First-principles data

[DFT-PBE] CaOsS3 [Pm-3m]: magnetization M = 0.35 μB/atom
[DFT-PBE] vanadium(II) selenide [#63], at a pressure of 2 GPa: magnetization M = 0.00 μB/atom
[LAK] Fe2CoCu [#10], +2.4% (001) biaxial strain: magnetization M = 1.91 μB/atom
[DFT-PBE] Co2Cu [#140], at a pressure of 3 GPa: magnetization M = 1.12 μB/atom
[DFT-r2SCAN] B35 iron monogermanide: magnetization M = 1.09 μB/atom; vs measured: FeGe (B20, P213): saturation moment per atom = 0.5 μB (bulk, field-saturated helimagnet)
[PBE+D3(BJ)] BiVTe4 [#187]: magnetization M = 0.14 μB/atom
[PBE+D3(BJ)] VReS2Se2 [#156]: magnetization M = 0.04 μB/atom
[HSE03] TiV3O8 [C2/m], +2.25% shear strain between [100] and [010]: magnetization M = 0.25 μB/atom
[DFT-r2SCAN] CrAl3 [Pm-3m]: magnetization M = 0.73 μB/atom
[revPBE] normal spinel cobalt gallate, +2% [110] uniaxial strain: magnetization M = 0.00 μB/atom
[DFT (LDA)] B27 iron monoboride, ferromagnetic: magnetization M = 0.55 μB/atom; vs measured: FeB (Pnma): saturation moment per atom = 0.56 μB (extrapolated to 0 K)
[DFT-PBE] Ba3Fe2O5Se [P4/mmm], on the lattice of Ba3Fe2O5Te: magnetization M = 0.77 μB/atom
[DFT-r2SCAN] ScCrV2O8 [C2/m]: magnetization M = 0.25 μB/atom
[DFT-PBEsol] Zr2VN3 [#12], (001) in-plane biaxial strain of +2%, no out-of-plane cell relaxation: magnetization M = 0.00 μB/atom
[DFT-r2SCAN] BaCoF4 [#36], (001) in-plane biaxial strain of +1%, no out-of-plane cell relaxation: magnetization M = 0.50 μB/atom
[DFT-PBE] NiCoB [Fmmm]: magnetization M = 0.23 μB/atom
[DFT-PBE] Cu2Co3Ni3 [#166], at a pressure of 5 GPa: magnetization M = 0.82 μB/atom
[DFT-PBE] Ni3Fe [R-3m], -3.6% uniaxial strain along [0001]: magnetization M = 1.07 μB/atom; vs measured: unstrained Ni3Fe (Pm-3m): saturation moment per atom = 1.183 μB (magnetic induction)
[DFT-PBE] zirconium nickel stannide [#216], in the unit cell of ZrPtSn: magnetization M = 0.00 μB/atom
[vdW-DF-cx] WMoCo2Al4 [#25], -0.5% (001) biaxial strain (remark: not the ground state): magnetization M = 0.07 μB/atom
[DFT-r2SCAN] Co4Al3Si [#146], -0.8% (0001) biaxial strain: magnetization M = 0.32 μB/atom
[RPBE] NbMoCo6 [#123]: magnetization M = 0.22 μB/atom
[DFT-PBE] Co2Ag2AlAs [#156], +4.5% [0001] uniaxial strain (remark: doubtful): magnetization M = 0.00 μB/atom
[PBE+U] CaLaFe3O7 [Cmm2]: magnetization M = 0.42 μB/atom